Simulation summary

crystal, symmetry, case, measured, theory, remark, result
Pb2Sn2S3Te, "Pmm2, No. 25", -, -, DFT (LDA), doubtful: it includes the strain energy of another functional's geometry, formation energy -0.44 eV atom⁻¹
V4CoNi3Si4, "Pmm2, No. 25", -, -, DFT (r2SCAN), -, density of states within about 0.4 eV of the Fermi energy 0.571 states/eV per atom
TiV3C3, R3m, -, -, GFN1-xTB (tight binding), -, volume 9.8 Å3/atom
B1 lead sulphide, -, -, highest zone-centre phonon = 65 cm⁻¹ (at 300 K), DFT (r2SCAN), without LO-TO splitting, maximum zone-center phonon frequency (no LO-TO splitting) 47 1/cm
Li8SnGeO8, "Amm2, No. 38", [010]–[001] shear strain: +1.5%, -, mBJ, -, average electron effective mass 0.78 m_e
N, C2221, -, "N2 (solid): refractive index = 1.22 (at 488 nm, 60 K)", r2SCAN+D3(BJ), -, strong optical absorption onset E_onset at 10 μm⁻¹ 8.909 eV; reflectivity at 589 nm 2.951 %; refractive index at 589 nm 1.415; absorption index k at 589 nm 0.000; refractive index at 193 nm 1.553; absorption index k at 193 nm 0.000
PbBi2O6, P-31m, -, -, r2SCAN+rVV10, -, direction-averaged hole mass m_h (harmonic mean) 0.611 m_e
ZrNb3Co, R3m, -, -, MS-PBEl, -, density of states within about 0.2 eV of the Fermi energy 0.918 states/eV per atom
RbCaCl3 (rubidium calcium chloride), "P4/mbm, No. 127", -, -, hybrid DFT (HSE06), -, calculated band gap 6.54 eV
VNbTaO6, P42nm, no spin, -, optPBE-vdW, doubtful: it includes the strain energy of another functional's geometry, energy relative to the ferromagnetically initialized configuration 424.7 meV per V atom
Ni3Zn, "I4/mmm, No. 139", -, -, DFT (PBEsol), -, bulk modulus K 200 GPa
PbN3Cl, "P2_1/m, No. 11", -, -, PET-OMAD-S (machine-learned potential), without LO-TO splitting, maximum zone-center phonon frequency (no LO-TO splitting) 2094 1/cm
GaSeCl, "Pmmn, No. 59", -, -, HSE06+D3, -, calculated minimum direct energy gap 1.613 eV; median energy of optical transitions 6.477 eV
Zr2NiSbP, "P6_3/mmc, No. 194", ε_biax = +3.6% in the (0001) plane, -, PBEsol+DMFT, -, long-time d-shell moment in the paramagnet (maximum over sites) 0.018 μ_B; instantaneous d-shell moment (maximum over sites) 0.986 μ_B; mass enhancement m*/m 1.040
Sc2PdSb3, P-4m2, "+1.5% biaxial strain in the (001) plane, other dimensions held", -, HSEsol, -, calculated band gap 0.00 eV
alpha-boron, "R-3m, No. 166", -, "B (β-rhombohedral, R-3m): electron mass = 4.5 m_e", HSE03, doubtful, average electron effective mass 1.23 m_e
Ni2Te3, "R-3, No. 148", -, -, r2SCAN+rVV10, -, formation energy -0.22 eV atom⁻¹
Zr2Si (dizirconium silicide), "Pnma, No. 62", ε_biax = +2.4% in the (001) plane, -, DFT (LDA), -, density of states within about 0.4 eV of the Fermi energy 0.973 states/eV per atom
Ir2Pd2CoNi3Si4, Amm2, -, -, DFT (PBEsol), -, formation energy -0.62 eV atom⁻¹
W2Pt4Ni3, "C2/m, No. 12", -, -, DFT (PBEsol), -, Debye temperature from elastic constants 366.5 K
CrCl6, "P-31m, No. 162", -, -, r2SCAN+D3(BJ), -, volume 21.9 Å3/atom
ScTlSe2O8, P-3m1, -, -, DD-RSH-CAM, -, strong optical absorption onset E_onset at 10 μm⁻¹ 7.630 eV; reflectivity at 589 nm 6.089 %; refractive index at 589 nm 1.655; absorption index k at 589 nm 0.000; refractive index at 193 nm 1.881; absorption index k at 193 nm 0.000
SrGeP2O8, "C2/m, No. 12", ε_biax = +1.2% in the (001) plane, -, DFT (r2SCAN), -, distance from phosphorus to the furthest atom in its first coordination sphere 1.562 Å; relative change in the (001) interplanar spacing -0.656 %
SrLa2Te2F4, I4/mmm, -, -, DFT (r2SCAN), -, formation energy -3.44 eV atom⁻¹